First-principles data

With rev-vdW-DF2, we obtain for trigonal Ge<sub>2</sub>SbGaTe<sub>5</sub> in P3m1, No. 156 (+3% biaxial strain in the (0001) plane) a lattice parameter a of 4.320 Å, a lattice parameter c of 16.15 Å, a ρ<sub>calc</sub> of 6.201 g/cm^3, a mean nearest-neighbor separation of 2.959 Å, a shortest bond length from Sb to its first coordination sphere of 3.026 Å and a first-shell Sb bond distance (max.) of 3.216 Å.
With PBE+D3(BJ), we obtain for CdI2-type MgBr<sub>2</sub> (-1% biaxial strain in the (0001) plane) a mean atomic volume of 26 A^3/atom.
With HSEsol, we obtain for MgFeO2 in C2/m (remark: not the ground state) a maximum local spin moment of 3.674 μB.
With PET-OMat-S (machine-learned potential), we obtain for tetragonal NiFeMn in I4mm, No. 107 (+1.5% biaxial strain in the (001) plane) a mean atomic volume of 11 A^3/atom.
With DFT-PBEsol, we obtain for D022-TiGa3 in I4/mmm an electronic DOS in a window of about ±0.2 eV centered on the Fermi energy of 0.356 states/eV per atom and an avg. Fermi velocity v<sub>F</sub> of 5.576 10⁵ m/s.
With MACE-MPA-0 (machine-learned potential), we obtain for monoclinic GeTi<sub>2</sub>O<sub>6</sub> in C2, No. 5 a mean atomic volume of 18 A^3/atom.
Calculations on monoclinic Sn<sub>2</sub>ZrHfSe<sub>8</sub> in C2, No. 5 with DFT-PBEsol yield a shortest bond length from Sn to its first coordination sphere of 2.551 Å and a first-shell Sn bond distance (max.) of 2.555 Å.
Calculations on GaAl6As7 in R3m with DFT-PBEsol yield a hole effective mass m<sub>h</sub>* harmonically averaged over directions of 0.199 m_e.
Experimentally, ZnIn2Se4 (I-4) has a band gap of 1.82 eV (defect chalcopyrite, photoelectric). Calculations on ZnIn2Se4 in I-4 with DFT-r2SCAN yield a calculated band-gap energy of 1.5 eV.
In the lab, unstrained CoSe2 (Pa-3) shows a volume of 16.76 Å³/atom (diffraction). Calculations on cubic CoSe<sub>2</sub> in Pa-3, No. 205 (-1% uniaxial strain along [111]) with PET-MAD-S 1.6 (machine-learned potential) yield a mean atomic volume of 16 A^3/atom.
Calculations on tetragonal WS<sub>3</sub> in P4/nmm, No. 129 with PET-OMAD-S (machine-learned potential) (remark: doubtful: it relaxed to a cell whose proportions differ from the given one's by over 8%) yield a C44 of 0.39 GPa and a ν<sub>VRH</sub> of 0.289.
Calculations on monoclinic GaFe<sub>2</sub>P in P2<sub>1</sub>, No. 4 (+4.5% biaxial strain in the (001) plane) with DFT-PBE yield an electronic DOS in a window of about ±0.2 eV centered on the Fermi energy of 0.667 states/eV per atom, an electron spin polarization in an energy window around E<sub>F</sub> of -59.75 % and a maximum local spin moment of 1.109 μB.
Calculations on monoclinic ZrCrAgSe<sub>4</sub> in P2/m, No. 10 with DFT-PBE yield a mean atomic volume of 24 A^3/atom.
In the lab, Au (Fm-3m) shows a shear modulus of 27 GPa (polycrystal, pure, annealed), a Young's modulus of 77 GPa (298 K, commercially pure), a C11 of 191 GPa (fcc) and a C12 of 162 GPa (cubic, single crystal, 298 K, adiabatic). Calculations on Au in Fm-3m with DFT-PBE yield an electronic DOS in a window of about ±0.2 eV centered on the Fermi energy of 0.286 states/eV per atom, an avg. Fermi velocity v<sub>F</sub> of 13.59 10⁵ m/s, a modulus of rigidity (Hill average) of 23.70 GPa, an aggregate Young's modulus Y (VRH) of 67.32 GPa, a C11 of 155.8 GPa and a C12 of 133.8 GPa.
When NaCl (Fm-3m) is measured, the band gap is 8.5 eV (rock-salt, approximate). Calculations on rocksalt NaCl with GW (G0W0 from PBE) yield a calculated minimum direct energy gap of 7.956 eV.
Calculations on Sr2TiSnO6 in Fm-3m (on the lattice of Sr2ZrSnO6) with HSEsol yield a calculated minimum direct energy gap of 4.216 eV.
Calculations on rhombohedral Cd<sub>2</sub>SeTe in R3m, No. 160 (+2.4% biaxial strain in the (0001) plane, other dimensions held) with DFT-PBE yield a strain energy per atom of 10.10 meV per atom and a mean in-plane normal stress in the tension-positive convention of 1.940 GPa.
With DFT-PBEsol, we obtain for rhombohedral Cd<sub>2</sub>BVO<sub>6</sub> in R3, No. 146 (remark: doubtful) a hole effective mass m<sub>h</sub>* harmonically averaged over directions of 2.662 m_e.
With MACE-MPA-0 (machine-learned potential), we obtain for cubic Co<sub>21</sub>Fe<sub>2</sub>B<sub>6</sub> in Fm-3m, No. 225 a ΔE<sub>f</sub> of -0.2 eV per atom.
Calculations on ZnSiBi2 in R3m with SCAN yield an electronic DOS in a window of about ±0.2 eV centered on the Fermi energy of 0.253 states/eV per atom and an avg. Fermi velocity v<sub>F</sub> of 5.052 10⁵ m/s.
Experimentally, unstrained Fe0.6Ni0.4 (alloy, Fm-3m) has an ordered moment of 2.44 μB (polycrystal, for Fe, 298 K, disordered, neutron scattering). Calculations on tetragonal Ni<sub>2</sub>Fe<sub>3</sub> in P4/mmm, No. 123 (+2.4% biaxial strain in the (001) plane) with DFT-PBE yield an electronic DOS in a window of about ±0.2 eV centered on the Fermi energy of 0.723 states/eV per atom, an electron spin polarization in an energy window around E<sub>F</sub> of -55.92 %, a maximum local spin moment of 2.695 μB and a mean in-plane normal stress in the tension-positive convention of 4.426 GPa.
Calculations on a two-dimensional structure of Bi<sub>2</sub>Te<sub>2</sub>Se (+0.8% biaxial strain in its plane) with PBE0@PBE (remark: doubtful: the k-points may have missed a band edge, or a crossing of bands) yield a calculated band-gap energy of 1.9 eV.
Calculations on trigonal Al<sub>2</sub>AsP in P3m1, No. 156 with DFT (LDA) yield an elastic-constant Debye temperature T<sub>D</sub> of 450.2 K.
With DFT-r2SCAN, we obtain for tetragonal TiZrPb<sub>2</sub>O<sub>6</sub> in P4mm, No. 99 a calculated band-gap energy of 2.1 eV.
Calculations on monoclinic Pt<sub>3</sub>PdGe<sub>4</sub> in Pm, No. 6 with DFT-PBEsol yield a ρ<sub>calc</sub> of 12.67 g/cm^3, a mean nearest-neighbor separation of 2.486 Å, a lattice parameter a of 5.734 Å, a length of lattice vector b of 3.684 Å, a lattice parameter c of 6.094 Å and an interaxial angle β in the conventional cell of 90.07 deg.
Calculations on BaPbTi2O6 in Pmm2 (+1.5% biaxial strain in the (100) plane) with DFT-PBE yield a strain energy per atom of 2.108 meV per atom and a mean in-plane normal stress in the tension-positive convention of 1.552 GPa.
With DFT-r2SCAN, we obtain for NbN in Fm-3m (at 1.5 GPa) an electronic DOS in a window of about ±0.2 eV centered on the Fermi energy of 0.500 states/eV per atom and an avg. Fermi velocity v<sub>F</sub> of 8.146 10⁵ m/s.
Calculations on rhombohedral BiFeO3 in R3c (-2.25% biaxial strain in the (0001) plane) with SCAN (remark: doubtful) yield a conduction-band effective mass of 3.41 m_e.
Calculations on monoclinic Ni<sub>2</sub>PdRuGe<sub>4</sub> in Pm, No. 6 (+1% biaxial strain in the (001) plane) with BLYP yield a calculated band-gap energy of 0.0 eV.
Calculations on K10N3Br in P-6m2 with PW91 yield a mean atomic volume of 36 A^3/atom.
Calculations on tetragonal ZrHfSr<sub>2</sub>O<sub>6</sub> in I4/m, No. 87 with DFT (LDA) yield a calculated band-gap energy of 3.8 eV.
With DFT-PBEsol, we obtain for PtCrO2 in R-3m (remark: not the ground state) a ΔE<sub>f</sub> of -1.4 eV per atom.